Calculated properties

| Formula | Space group | System | expt. | Theory | Remark | Result |
|---|---|---|---|---|---|---|
| Ga1 N7 Sc5 Y1 | Cm | - | - | DFT (LDA) | - | calculated band gap 0.18 eV |
| ordered ZnS0.6Se0.4 | R3m | under +3% shear between [11-20] and [1-100] | - | Stillinger-Weber (force field) | - | energy relative to the unstrained cell 1.806 meV/atom; shear stress 0.917 GPa |
| ordered Cd0.25Zn0.75O | Cm | under uniaxial strain of -1% in the [100] direction | - | GLLB-SC | - | mean electron mass 0.20 m_e |
| KAuS | Cmcm | -2.4% uniaxial strain along [001], other dimensions held | - | DFT (PBEsol) | - | mean electron mass 0.42 m_e |
| In3 S2 Sb1 Se4 | Cm | under uniaxial strain of +1% in the [100] direction | - | PBE+D3(BJ) | - | lattice constant a 6.976 Å; lattice constant b 3.905 Å; lattice constant c 18.52 Å; density 5.569 g/cm³; mean distance to the nearest neighbour 2.652 Å; shortest distance from In to its first shell of neighbours 2.528 Å |
| ordered MoReS3.5Se0.5 | P3m1 | - | - | PBE+D3(BJ) | - | lattice constant a 3.145 Å; lattice constant c 24.20 Å; density 6.950 g/cm³; mean distance to the nearest neighbour 2.406 Å |
| C1 Sn2 | Imma | - | - | DFT (LDA) | - | energy of formation 0.69 eV/atom |
| Co1 Fe1 Mn2 | Pmmm | (001)-plane biaxial strain: +0.5% | - | DFT (LDA) | - | volume 10.5 Å³/atom |
| Ge1 Hf1 O8 V1 Zr1 | I-4 | - | - | DFT (PBEsol) | - | net moment 0.08 μB/atom |
| ordered Mg0.5Zn0.5SiO3 | R3 | - | - | MACE-MPA-0+D3(BJ) (machine-learned potential) | - | elastic constant C44 66.59 GPa; Poisson's ratio (Hill average) 0.284; longitudinal speed of sound in a polycrystal 8.578 km/s; transverse speed of sound in a polycrystal 4.712 km/s; elastic Debye temperature 752.7 K |
| Ge1 N4 Sn2 | P21/m | - | - | r2SCANh | - | calculated band gap 1.69 eV |
| N3 P1 Sn1 | Amm2 | lattice fixed to that of TiPN3 | - | DFT (PBEsol) | - | mean distance to the nearest neighbour 1.680 Å; mean distance from the Sn site to its 5 nearest neighbours 2.010 Å |
| hcp Ni | P63/mmc | - | - | EAM (force field) | - | energy relative to the bcc structure -45.77 meV/atom |
| Ge2 Ni1 Pt7 Si6 | Pm | under uniaxial strain of -1.6% in the [100] direction | - | DFT (PBE) | - | density of states within about 0.4 eV of the Fermi level 0.256 states/eV per atom |
| tungsten triselenide | P6/mmm | - | - | PW91 | doubtful: it includes the strain energy of another functional's geometry | energy relative to the P4/ncc structure 264.3 meV/atom |
| L12 Fe3Pt | Pm-3m | (001)-plane biaxial strain: +2% | unstrained Fe3Pt (Pm-3m): volume 14.49 Å³/atom (diffraction) | DFT (r2SCAN) | - | volume 12.9 Å³/atom |